cristobalite-type BAsO4, -2.4% biaxial strain in the (110) plane by DFT-HSE06 → mean atomic volume 11 A^3/atom; vs measured: unstrained BAsO4 (I-4): volume = 11.26 Å³/atom (diffraction)
Sn2Pb2STe2Se (Pm) by rVV10 → lowest zone-centre optic mode frequency (negative when imaginary) 15.27 cm^-1
MnGa (No. 198) by MACE-MPA-0 (machine-learned potential) → lowest zone-centre optic mode frequency (negative when imaginary) 68.63 cm^-1
LaPt2Ga (No. 166) by DFT-PBEsol → mean atomic volume 20 A^3/atom
ZnInGaTe2S2 (No. 1) by MACE-MPA-0 (machine-learned potential) → transverse elastic wave velocity in the polycrystal 1.984 km s⁻¹, Debye temperature Θ_D from the average sound velocity 215.5 K
B2NP (No. 115) by DFT-PBEsol → lowest zone-centre optic mode frequency (negative when imaginary) 399.4 cm^-1, κ_l,avg (300 K) 124.9 W/m-K, 300 K lattice thermal conductivity (LTC) transverse to the c axis 124.7 W/m-K, lattice thermal conductivity in the c direction at 300 K 125.3 W/m-K, mean phonon thermal conductivity κ_ph at 300 K, excluding phonon-isotope scattering 132.6 W/m-K
InZr3 (No. 139) by DFT (LDA) → mean atomic volume 21 A^3/atom; vs measured: InZr3 (Pm-3m): volume = 22.18 Å³/atom (diffraction)
Li3CuCl4 (No. 121) by mBEEF (remark: doubtful) → orientationally averaged effective hole mass (harmonic average) 7.573 m0
GaAlN2 (No. 156) by DFT-PBEsol → average electron effective mass 0.23 m0
MgBi2O6 (No. 136), +0.5% biaxial strain in the (001) plane by r²SCAN+SOC → strain energy per atom 0.429 meV atom⁻¹, average in-plane normal stress (+ tensile, − compressive) 1.080 GPa
Ca3SiO (No. 74) by BEEF-vdW → lowest zone-centre optic mode frequency (negative when imaginary) 15.33 cm^-1
Sc2SbS (No. 187) by PET-MAD-S 1.6 (machine-learned potential) → bulk modulus B_0 79 GPa
HfGeO4 (No. 141) by DFT-HSE06 → calculated band gap 6.3 eV
Zn2Si (No. 225), +2% biaxial strain in the (001) plane, other dimensions held by r²SCAN+D4 → mean density of states in a window of roughly ±0.2 eV centred on E_F 0.194 states/eV per atom, average Fermi velocity 10.14 10⁵ m/s, strain energy per atom 7.692 meV atom⁻¹, average in-plane normal stress (+ tensile, − compressive) 3.414 GPa
CaZrCo2 (No. 123) by DFT (LDA) → largest local magnetic moment (spin contribution) 0.000 μB
YScO4 (No. 8), +1% biaxial strain in the (010) plane by DFT (LDA) → strain energy per atom 1.601 meV atom⁻¹, average in-plane normal stress (+ tensile, − compressive) 2.348 GPa